crystal & symmetry & case & theory & remark & result & lab value \\
\hline
Zr$_2$SnSe$_6$ & P$\bar{3}$1m, #162 & - & optB88-vdW & - & bulk modulus 35 GPa & - \\
Ta$_2$Pt$_3$ & Immm, #71 & - & r²SCAN & - & volume 16.1 Å³/atom & - \\
CsRbCd$_2$SbAs & P1, #1 & - & PET-OMAD-S (machine-learned potential) & - & volume 32.0 Å³/atom & - \\
SrZrO$_3$ & Cmcm, #63 & - & MACE-MPA-0+D3(BJ) (machine-learned potential) & - & volume 14.1 Å³/atom & SrZrO3 (Pnma): volume 13.79 Å³/atom (diffraction) \\
Ir$_2$Pt$_2$Ni$_3$Al$_7$ & P4/mmm, #123 & - & GGA-PBEsol & - & formation energy -0.82 eV/atom & - \\
SnSi$_4$C & P3m1, #156 & - & r²SCAN & - & calculated band gap 0.00 eV & - \\
Pb$_3$CdS$_3$Se & R3m, #160 & - & PET-OMAD-S (machine-learned potential) & - & shear modulus (Hill average) 24.29 GPa; Young's modulus (Hill average) 63.83 GPa; elastic constant C11 81.63 GPa; elastic constant C12 43.32 GPa; elastic constant C13 44.70 GPa; elastic constant C33 86.76 GPa & - \\
MoTe$_2$ & P$\bar{6}$m2, #187 & under 2 GPa & AK13 & doubtful & hole mass (harmonic mean over directions) 1.873 m_e & - \\
Cr4Ga & I4/m & on the lattice of Fe4Ga & GGA-PBEsol & - & mean distance to the nearest neighbour 2.450 Å; mean distance from the Cr site to its 12 nearest neighbours 2.548 Å & - \\
AgAlSiTe4 & I-4 & - & WC & doubtful & hole mass (harmonic mean over directions) 0.288 m_e & - \\
AlGaS2Se & Cmc21 & - & r²SCAN+D3(BJ) & - & hole mass (harmonic mean over directions) 0.827 m_e & - \\
Ti$_6$IrNi & Pm$\bar{3}$, #200 & - & SevenNet-l3i5 (machine-learned potential) & - & bulk modulus 153 GPa & - \\
AuGaCl$_4$ & P$\bar{1}$, #2 & - & r²SCAN+D3(BJ) & - & electron effective mass 0.68 m_e & - \\
W$_2$CoNi$_2$Si$_4$ & P3m1, #156 & - & GGA-PBEsol & - & density of states within about 0.2 eV of the Fermi level 0.324 states/eV per atom & - \\
TaW$_5$Re & Fmm2, #42 & - & r²SCAN & - & volume 16.0 Å³/atom & - \\
LiIn$_3$P$_2$Te$_2$ & P$\bar{4}$m2, #115 & - & GGA-PBEsol & - & formation energy -0.38 eV/atom & - \\
Ga$_2$Al$_2$NAs$_3$ & P$\bar{4}$m2, #115 & ε$_{biax}$ = +2.25% in the (001) plane & HSE06+BSE & - & median energy of the optical transitions 4.478 eV & - \\
CrNi$_3$Te$_4$ & R3m, #160 & magnetic configuration: parallel & r²SCAN & doubtful & volume 22.6 Å³/atom & - \\
ordered Si$_{0.5}$Ge$_{0.375}$Sn$_{0.125}$ & Amm2, #38 & under 4 GPa & r²SCAN & doubtful: the gap is so narrow that the bands may be crossed or inverted & calculated band gap 0.14 eV & - \\
CoPtSe4 & P2/m & - & rVV10 & - & density of states within about 0.4 eV of the Fermi level 0.484 states/eV per atom & - \\
NiAg$_2$Cu$_2$Al$_5$ & Cm, #8 & - & r²SCAN & - & calculated band gap 0.00 eV & - \\
Ba3MnSb2O6 & P-3m1 & at 3 GPa & HSE06 & - & largest spin moment on one atom 4.468 μB & - \\
C$_2$H$_{10}$N$_2$OSe$_3$W & P2$_1$/c, #14 & at the lattice parameters of C$_2$H$_{10}$N$_2$OS$_3$W & rVV10 & doubtful & hole mass (harmonic mean over directions) 2.303 m_e & - \\
Ca6SbP5 & P31m & - & BLYP & - & formation energy -1.18 eV/atom & - \\
InAl$_3$As$_2$Bi$_2$ & P3m1, #156 & - & r²SCAN & - & formation energy -0.19 eV/atom & - \\
Sc$_2$InGa$_2$N$_5$ & I4mm, #107 & - & GGA-PBEsol & doubtful: the gap is so narrow that the bands may be inverted & electron effective mass 0.26 m_e & - \\
ilmenite-type CaSnO$_3$ & - & ε$_{biax}$ = -3% in the (0001) plane & TPSSh & - & calculated band gap 4.63 eV & unstrained CaSnO3 (R-3): band gap 4.4 eV (powder, optical absorption) \\
HfZrMo$_2$Si$_2$ & Pmn2$_1$, #31 & - & HSE06 & - & density of states within about 0.4 eV of the Fermi level 0.337 states/eV per atom & - \\
PbB$_2$SnO$_6$ & R$\bar{3}$, #148 & - & r²SCAN & - & formation energy -2.18 eV/atom & - \\
Cd$_7$MgS$_7$Se & R3m, #160 & - & SevenNet-l3i5 (machine-learned potential) & - & shear modulus (Hill average) 15.62 GPa; Young's modulus (Hill average) 42.56 GPa; elastic constant C11 77.74 GPa; elastic constant C12 41.66 GPa; elastic constant C13 36.78 GPa; elastic constant C33 79.57 GPa & - \\
AuAgIn$_2$ & P3m1, #156 & - & r²SCAN & - & lattice constant a 3.326 Å; lattice constant c 9.033 Å; density 10.26 g/cm³; mean distance to the nearest neighbour 2.861 Å; shortest distance from In to its first shell of neighbours 2.848 Å; longest distance from In to its first shell of neighbours 3.326 Å & - \\
SrSn$_3$Ti$_4$O$_{12}$ & Amm2, #38 & ε_[010] = -0.5%, uniaxial & HSE06 & - & calculated band gap 2.38 eV & - \\